Simulation summary

Task: estimate the PBE+D4 result for a two-dimensional structure of AgGaSSe (remark: doubtful).
Answer: workfunction 5.29 eV

Task: estimate the PBEsol result for PbGeC2 (P-4m2, No. 115) (remark: without LO-TO splitting).
Answer: highest phonon wavenumber at q = 0 (without LO–TO splitting) 641 cm⁻¹

Task: estimate the PBEsol result for double perovskite ScBa2TaO6 (P4/mmm order with 100% unlike pairs).
Answer: mean atomic volume 13.8 Å³ per atom

Task: estimate the PBE result for magnesium zinc oxide (MgZnO2) (P3m1, No. 156) (P3m1 order with 17% unlike pairs).
Answer: formation energy per atom -2.02 eV per atom

Q: What does HSE06@PBE give for magnesium zinc sulfide (MgZn3S4) (Pmm2, No. 25) (+1% biaxial strain in the (001) plane)?
A: The calculated energy band gap is 3.30 eV.
Measurements on Zn0.75Mg0.25S (alloy, P63mc) find a band gap of 3.95 eV (film, 300 K, optical transmission).

Task: estimate the r2SCAN result for CdZnSSe (Pmm2, No. 25) (+2.25% biaxial strain in the (100) plane, other dimensions held).
Answer: E(ε) − E(0) 10.69 meV atom⁻¹ and direction-averaged in-plane stress σ_ip (positive for tension) 3.030 GPa

Q: What does r2SCAN+D3(BJ) give for Al4Te2SeS (P3m1, No. 156) (-1.6% biaxial strain in the (0001) plane)?
A: The calculated smallest direct gap is 1.761 eV.

Q: What does SCAN give for B2 cesium bromide (at 2 GPa) (remark: doubtful)?
A: The hole effective mass (harmonic mean over directions) is 1.026 mₑ.

Task: estimate the PBE result for CdMgGe2O6 (R3, No. 146).
Answer: formation energy per atom -1.77 eV per atom

Q: What does PBEsol give for Ru7Pt3 (Amm2) (+2.4% uniaxial strain along [001])?
A: The unit cell dimension a is 4.295 Å, the cell parameter along the b axis is 2.696 Å, the unit cell dimension c is 24.14 Å, the density ρ is 15.36 g/cm^3, the mean NN distance is 2.656 Å and the shortest center-to-vertex distance in the Pt coordination polyhedron is 2.650 Å.

Task: estimate the AM05 result for Rh5B4 (P63/mmc) (at 2 GPa).
Answer: calculated energy band gap 0.00 eV

Task: estimate the optB88-vdW result for zinc platinum arsenide (ZnPtAs2) (R3m, No. 160).
Answer: mean atomic volume 22.6 Å³ per atom

Task: estimate the rev-vdW-DF2 result for PbMgS2 (R3m).
Answer: unit cell dimension a 4.088 Å, unit cell dimension c 23.34 Å, density ρ 4.360 g/cm^3 and mean NN distance 2.549 Å

Task: estimate the PBE result for VMoN2 (P-3m1).
Answer: density ρ 7.725 g/cm^3, mean NN distance 2.101 Å, unit cell dimension a 2.812 Å, unit cell dimension c 5.490 Å and average V-site bond length (6 nearest neighbors) 2.075 Å

Q: What does SevenNet-l3i5 (machine-learned potential) give for tetragonal Ruddlesden–Popper La4310 (+1% uniaxial strain along [001])?
A: The mean atomic volume is 12.4 Å³ per atom.
In experiments on unstrained La4Ni3O10 (Cmce), the volume is 12.16 Å³/atom (diffraction).

Task: estimate the PBEsol result for Co2NiPt2CuAl6 (Pmm2, No. 25) (+0.8% uniaxial strain along [001]).
Answer: unit cell dimension a 3.089 Å, cell parameter along the b axis 4.057 Å, unit cell dimension c 12.23 Å, density ρ 8.583 g/cm^3, mean NN distance 2.507 Å and shortest center-to-vertex distance in the Co coordination polyhedron 2.451 Å